{"compound": "ThIn2F6", "space_group": "P-62m", "method": "SCAN+rVV10", "V/N [Å^3/atom]": 16.8}
{"compound": "SrCaAu2Ag2", "space_group": "C2/m", "method": "DFT (PBEsol)", "V/N [Å^3/atom]": 23.4}
{"compound": "CoNi3In4", "space_group": "Im-3m", "method": "r2SCAN meta-GGA", "V/N [Å^3/atom]": 15.2}
{"compound": "WRh3", "space_group": "P6_3/mmc, hexagonal", "measured": "volume 14.00 Å³/atom (diffraction)", "method": "r2SCAN meta-GGA", "V/N [Å^3/atom]": 14.0}
{"compound": "wurtzite-derived Zn3MoN4", "measured": "volume 12.33 Å³/atom (295 K, diffraction)", "method": "r2SCAN+rVV10", "V/N [Å^3/atom]": 12.0}
{"compound": "PtB", "space_group": "I4/mmm, tetragonal", "measured": "PtB (P63/mmc): volume 9.91 Å³/atom (diffraction)", "method": "HSE06 hybrid DFT", "V/N [Å^3/atom]": 13.5}
{"compound": "wurtzite GaAs", "space_group": "P63mc", "system": "-3% biaxial strain in the (11-20) plane", "measured": "unstrained GaAs (F-43m): volume 22.59 Å³/atom (diffraction)", "method": "HSE06 hybrid DFT", "V/N [Å^3/atom]": 22.0}
{"compound": "SnHfO3", "space_group": "R3m, rhombohedral", "method": "r2SCAN+rVV10", "V/N [Å^3/atom]": 14.2}
{"compound": "orthorhombic Sb2Se3", "system": "(010) biaxial strain, ε = -3%", "measured": "unstrained Sb2Se3 (Pnma): volume 26.92 Å³/atom (diffraction)", "method": "SevenNet-0+D3(BJ) (machine-learned potential)", "V/N [Å^3/atom]": 25.2}
{"compound": "SrTiO3", "space_group": "R-3", "system": "-1.5% biaxial strain in the (10-10) plane", "measured": "unstrained SrTiO3 (Pm-3m): volume 11.91 Å³/atom (diffraction)", "method": "rigid-ion Morse (force field)", "V/N [Å^3/atom]": 13.4}
{"compound": "Sn2Ge3S2Se3", "space_group": "R3m", "system": "at 0.5 GPa", "method": "r2SCAN meta-GGA", "V/N [Å^3/atom]": 24.1}
{"compound": "LiCa2PSe", "space_group": "P4/mmm", "system": "-4.5% biaxial strain in the (001) plane", "method": "LAK", "V/N [Å^3/atom]": 24.4}